Within CHGNet 0.3.0 (machine-learned potential), CdSnS2 in C2/m (+1.2% biaxial strain in the (001) plane) is found to have a frequency of the lowest Γ-point optical mode (negative values denote imaginary frequencies) of -125.5 cm⁻¹.
Within LDA, InGa2AlP4 in Amm2 is found to have a volume of 21 Å3/atom.
CuSeO3 (copper selenite) in P-1, no. 2 (at 6 GPa) was studied in r2SCAN+D3(BJ) (remark: not the ground state), where its volume equals 12 Å3/atom. In the lab, CuSeO3 (P21/c) at ambient pressure shows a volume of 13.36 Å³/atom (diffraction).
Within PET-OMat-S (machine-learned potential), Rb2Li2TeSe in Imma, no. 74 is found to have a volume of 30 Å3/atom.
TaNbMn in Imma, no. 74 was studied in PBEsol+DMFT, where its calculated band gap E_g equals 0.0 eV.
Within r²SCAN, TiTaMg2 in P4/mmm, no. 123 is found to have a formation enthalpy of 0.3 eV per atom.
ZrAgGa2 in P4/mmm, no. 123 ((001) biaxial strain, ε = +3%) was studied in SOGGA, where its density of states N(E) averaged over approximately E_F ± 0.2 eV equals 0.360 states/eV per atom, its mean Fermi speed equals 6.517 10⁵ m/s and its mean in-plane stress (negative in compression) equals 4.588 GPa.
ordered CdS0.75Te0.25 in Cm, no. 8 (-1% [100] uniaxial strain) was studied in r²SCAN, where its calculated min. direct gap equals 0.882 eV.
Na2CaHfTe4 in P2/m, no. 10 (at 8 GPa) was studied in HSE06, where its length of lattice vector a equals 7.232 Å, its lattice constant b equals 4.102 Å, its lattice parameter c equals 7.295 Å, its density equals 6.263 g cm⁻³, its ⟨d_NN⟩ equals 2.896 Å and its smallest first-neighbour distance of hafnium equals 2.830 Å.
Within r2SCAN+D3(BJ), Bi2P2Te4IBr3 in Cm, no. 8 is found to have a density of 5.749 g cm⁻³, a ⟨d_NN⟩ of 2.740 Å, a length of lattice vector a of 13.34 Å, a lattice constant b of 8.094 Å, a lattice parameter c of 9.669 Å and a lattice parameter β (conventional cell) of 131.3 degrees.
IrPtCu2 in P4mm, no. 99 was studied in r²SCAN, where its resistivity–mean free path product in the basal plane equals 6.694 10⁻¹⁶ Ω m² and its ρ_0 × λ (∥ c) equals 12.11 10⁻¹⁶ Ω m².
Within HSE06, Sc2Zn in Cmcm, no. 63 is found to have a volume of 21 Å3/atom.
Within MVS, SnZnTe2 in P3m1, no. 156 is found to have an electron effective mass m* of 0.32 mₑ.
BaMgPH in P6_3mc, no. 186 (-3% (0001) biaxial strain, out-of-plane dimension fixed) was studied in r²SCAN, where its frequency of the lowest Γ-point optical mode (negative values denote imaginary frequencies) equals 70.29 cm⁻¹, its mean high-frequency relative permittivity equals 6.207 and its isotropically averaged refractive index n(λ → ∞) equals 2.491.
Nb2MoRu in Fm-3m, no. 225 was studied in HSE06, where its formation enthalpy equals -0.4 eV per atom.
TiNbGe in Ima2, no. 46 was studied in HSE06, where its density of states N(E) averaged over approximately E_F ± 0.2 eV equals 0.452 states/eV per atom.